Calculated properties

Formula & Symmetry & Case & Functional & Remark & Result & observed \\
\hline
ordered Bi2S1.5Te1.5 & Cm & - & PBEsol+D3(BJ) & - & calculated largest eigenvalue gap in the neighborhood of the Fermi level 0.382 eV; calculated highest occupied to lowest unoccupied eigenvalue gap 0.382 eV & Bi2S1.5Te1.5 (alloy, R-3m): band gap = 0.2 eV (ARPES at 10-80 K) \\
BaCu2O2 & I41/amd & Cd_Cu center, 1 in 12 & DD-PBE0 & - & calculated largest eigenvalue gap in the neighborhood of the Fermi level 1.243 eV; calculated highest occupied to lowest unoccupied eigenvalue gap 1.010 eV; net μ_spin per cell 1 μB; largest atomic spin magnetic moment 0.134 μB & - \\
Hf3VO8 & C2/m & S_O center (site 3 of 3), 1 in 32 & PBEsol0 & - & calculated largest eigenvalue gap in the neighborhood of the Fermi level 3.436 eV; calculated highest occupied to lowest unoccupied eigenvalue gap 3.436 eV; net μ_spin per cell 4 μB; largest atomic spin magnetic moment 1.005 μB & - \\
CuHg2GaSe4 & I-42m & V_Cu (q = 0) center, 32-atom cell & hybrid DFT (HSE06) & - & calculated largest eigenvalue gap in the neighborhood of the Fermi level 0.661 eV; calculated highest occupied to lowest unoccupied eigenvalue gap 0.000 eV & - \\
thortveitite-type scandium pyrogermanate & - & - & DSH & - & calculated largest eigenvalue gap in the neighborhood of the Fermi level 7.878 eV; calculated highest occupied to lowest unoccupied eigenvalue gap 7.878 eV & - \\
ordered Mg0.5Cd0.5Te & P1 & - & hybrid DFT (HSE06) & - & calculated largest eigenvalue gap in the neighborhood of the Fermi level 2.326 eV; calculated highest occupied to lowest unoccupied eigenvalue gap 2.326 eV & - \\
KCr5S8 & C2/m & - & DFT (r2SCAN) & not the ground state & calculated largest eigenvalue gap in the neighborhood of the Fermi level 0.892 eV; calculated highest occupied to lowest unoccupied eigenvalue gap 0.892 eV & - \\
BaAg2GeSe4 & I222 & Sn_Ge center, 1 in 4 & hybrid DFT (HSE06) & - & calculated largest eigenvalue gap in the neighborhood of the Fermi level 1.028 eV; calculated highest occupied to lowest unoccupied eigenvalue gap 1.028 eV & undoped BaAg2GeSe4 (orthorhombic, I222): band gap = 1.57 eV \\
Mg2InCr3S8 & R-3m & Zn_Cr center, 1 in 6 & AK13 & not the ground state & calculated largest eigenvalue gap in the neighborhood of the Fermi level 1.388 eV; calculated highest occupied to lowest unoccupied eigenvalue gap 0.000 eV & - \\
Cd2ZnSe3 & P31m & As_Se center (next to 3 Cd and 1 Zn), 1 in 18 & hybrid DFT (HSE06) & - & calculated largest eigenvalue gap in the neighborhood of the Fermi level 1.122 eV; calculated highest occupied to lowest unoccupied eigenvalue gap 0.000 eV; net μ_spin per cell 1 μB; largest atomic spin magnetic moment 0.254 μB & undoped Cd2ZnSe3 (alloy, P63mc): band gap = 1.99 eV (295 K, photoluminescence) \\
MgMnHfSe4 & Imma & In_Mn center, 1 in 4 & r²SCAN+rVV10 & doubtful: the moment doesn't fit the electron count, so bands are partly filled on this k-mesh & calculated largest eigenvalue gap in the neighborhood of the Fermi level 0.249 eV; calculated highest occupied to lowest unoccupied eigenvalue gap 0.000 eV & - \\
Pb3Hf2TiO9 & P3m1 & neutral Ti-on-Hf antisite (site 1 of 2), 30-atom cell & DSH & - & calculated largest eigenvalue gap in the neighborhood of the Fermi level 4.502 eV; calculated highest occupied to lowest unoccupied eigenvalue gap 4.502 eV & - \\
ordered AlAs0.2Sb0.8 & I-4 & P_Sb center, 1 in 16 & DFT (LDA) & - & calculated largest eigenvalue gap in the neighborhood of the Fermi level 1.190 eV; calculated highest occupied to lowest unoccupied eigenvalue gap 1.190 eV & - \\
CsLaTe2 & P63/mmc & neutral Te vacancy, 32-atom cell & hybrid DFT (HSE06) & doubtful: the moment doesn't fit the electron count, so bands are partly filled on this k-mesh & calculated largest eigenvalue gap in the neighborhood of the Fermi level 1.307 eV; calculated highest occupied to lowest unoccupied eigenvalue gap 0.000 eV; net μ_spin per cell 1.5 μB; largest atomic spin magnetic moment 0.095 μB & - \\
CaBi2O6 & P42/mnm & Ti_Bi center, 1 in 8 & hybrid DFT (HSE06) & doubtful: a missing or small moment may come from starting with too little spin, or none & calculated largest eigenvalue gap in the neighborhood of the Fermi level 1.095 eV; calculated highest occupied to lowest unoccupied eigenvalue gap 0.000 eV & - \\
4H-tin disulfide & - & Cd_Sn center, 1 in 18 & DD-r²SCANH & - & calculated largest eigenvalue gap in the neighborhood of the Fermi level 1.251 eV; net μ_spin per cell 2 μB; largest atomic spin magnetic moment 0.254 μB & undoped SnS2 (4-layer polytype, P63mc): band gap = 2.22 eV (optical absorption) \\
boron nitride (BN) & P-6m2 & Au_B center (site 1 of 2), 5.56% Au & hybrid DFT (HSE06) & - & calculated largest eigenvalue gap in the neighborhood of the Fermi level 1.891 eV; calculated highest occupied to lowest unoccupied eigenvalue gap 1.721 eV; net μ_spin per cell 1.994 μB; largest atomic spin magnetic moment 0.395 μB & undoped BN (P-6m2): optical gap = 6.04 eV (deep-UV cryogenic micro-photoluminescence of the exciton) \\
dolomite-type SrMgC2O6 & - & Ge_C center, 1 in 8 & DFT-PBEsol & - & calculated largest eigenvalue gap in the neighborhood of the Fermi level 3.842 eV; calculated highest occupied to lowest unoccupied eigenvalue gap 3.842 eV & - \\
Rb2FeF5 & P4/mmm & V_F (q = 0) center (2-fold site), 32-atom cell & HLE16 & not the ground state & calculated largest eigenvalue gap in the neighborhood of the Fermi level 2.215 eV; calculated highest occupied to lowest unoccupied eigenvalue gap 0.000 eV & - \\
chalcopyrite cadmium silicon arsenide & I-42d & Mn_Cd center, 1 in 8 & hybrid DFT (HSE06) & - & calculated largest eigenvalue gap in the neighborhood of the Fermi level 1.452 eV; calculated highest occupied to lowest unoccupied eigenvalue gap 1.452 eV; net μ_spin per cell 5 μB; largest atomic spin magnetic moment 4.490 μB & undoped CdSiAs2 (chalcopyrite, I-42d): band gap = 1.51 eV \\
Sn4PtS2Se8 & P3m1 & V_Se (q = 0) center (site 7 of 8), 45-atom cell & r²SCAN+rVV10 & - & calculated largest eigenvalue gap in the neighborhood of the Fermi level 0.273 eV; calculated highest occupied to lowest unoccupied eigenvalue gap 0.273 eV & - \\
In3Ga2Al3As8 & Cm & - & DFT (r2SCAN) & - & calculated largest eigenvalue gap in the neighborhood of the Fermi level 0.659 eV; calculated highest occupied to lowest unoccupied eigenvalue gap 0.659 eV & - \\
yttrium(III) telluride (Y2Te3) & Fddd & - & SCAN+rVV10 & - & calculated largest eigenvalue gap in the neighborhood of the Fermi level 0.962 eV; calculated highest occupied to lowest unoccupied eigenvalue gap 0.962 eV & - \\
ScBiO3 & P-1 & - & DSH & - & calculated largest eigenvalue gap in the neighborhood of the Fermi level 3.832 eV; calculated highest occupied to lowest unoccupied eigenvalue gap 3.832 eV & - \\
Sn3Ge5Si4 & Cm & - & PBE0 & doubtful & calculated largest eigenvalue gap in the neighborhood of the Fermi level 0.557 eV; calculated highest occupied to lowest unoccupied eigenvalue gap 0.557 eV & - \\
sulfur (S) & P32 & Co_S center (site 2 of 2), 1 in 27 & DFT (LDA) & doubtful & calculated largest eigenvalue gap in the neighborhood of the Fermi level 0.225 eV & undoped S (Fddd): band gap = 2.65 eV (direct) \\
MoO3 & Pnna & N substituting for O (next to 2 Mo), 1 in 24 & DFT (LDA) & doubtful & calculated largest eigenvalue gap in the neighborhood of the Fermi level 0.855 eV & undoped MoO3 (orthorhombic layered, Pnma): band gap = 3.0 eV \\
In6P2AsSb3 & Pmm2 & - & hybrid DFT (HSE06) & - & calculated largest eigenvalue gap in the neighborhood of the Fermi level 0.326 eV; calculated highest occupied to lowest unoccupied eigenvalue gap 0.326 eV & - \\
Mg2Zr3O8 & C2/m & vanadium-for-zirconium substitution (site 2 of 2), 1 in 6 & CAM-B3LYP & doubtful & calculated largest eigenvalue gap in the neighborhood of the Fermi level 6.463 eV & - \\
aluminum tetraoxycarbide (Al4CO4) & Cmc21 & Ag_Al center (site 1 of 3), 1 in 24 & hybrid DFT (HSE06) & - & calculated largest eigenvalue gap in the neighborhood of the Fermi level 3.302 eV; calculated highest occupied to lowest unoccupied eigenvalue gap 1.525 eV & - \\
RbLi2YCl6 & R-3 & - & HSE12s & - & calculated largest eigenvalue gap in the neighborhood of the Fermi level 6.868 eV; calculated highest occupied to lowest unoccupied eigenvalue gap 6.868 eV & - \\
Au3VSe4 & P-43m & - & hybrid DFT (HSE06) & - & calculated largest eigenvalue gap in the neighborhood of the Fermi level 1.358 eV; calculated highest occupied to lowest unoccupied eigenvalue gap 1.358 eV & - \\